Calculated properties

At the HSE06 level, ordered CuIn0.5Al0.5S2 (I-42m) (cell parameters taken from Cu2GaAlS4) shows a calculated smallest direct gap of 2.073 eV.

According to HSE06, Lu2Sc3AgSe8 (R3m) has a calculated smallest direct gap of 2.285 eV.

According to RS-DDH+SOC, bismuth arsenate (Pbcn) has a calculated smallest direct gap of 3.996 eV.

At the r²SCAN level, Cs2LiSbBr6 (Fm-3m) shows a calculated smallest direct gap of 3.059 eV.

At the GW (G0W0@r2SCAN) level, MoSTe (R3m) (+1% (0001) biaxial strain) shows a calculated smallest direct gap of 1.724 eV.

At the LDA level, TiSi2C3 (I-4m2) (+1.5% uniaxial strain along [001]) shows a calculated smallest direct gap of 0.796 eV.

According to HSEsol, Ba5Ta4O15 (P-3m1) (+3% (0001) biaxial strain) has a calculated smallest direct gap of 4.268 eV.

According to HSE06, SiC2O4 (C2/c) has a calculated smallest direct gap of 2.950 eV.

According to HISS, cadmium tetraphosphide (P21/c) (cell parameters taken from MgP4) has a calculated smallest direct gap of 1.253 eV. Measurements on unstrained CdP4 (P21/c) find a band gap of 0.91 eV.

According to DD-RSH-CAM, CuAgAl2C2O2Cl8 (P1) (uniaxial [010] strain of +1.5%) has a calculated smallest direct gap of 8.409 eV.

At the HSE06 level, Cs2ThBr5I (I4mm) (+1.6% uniaxial strain along [100]) shows a calculated smallest direct gap of 4.845 eV, an energy relative to the unstrained cell of 0.301 meV/atom and a uniaxial stress, positive in tension of 0.124 GPa.

At the HISS+SOC level, Te2P2S (R-3m) shows a calculated smallest direct gap of 0.971 eV.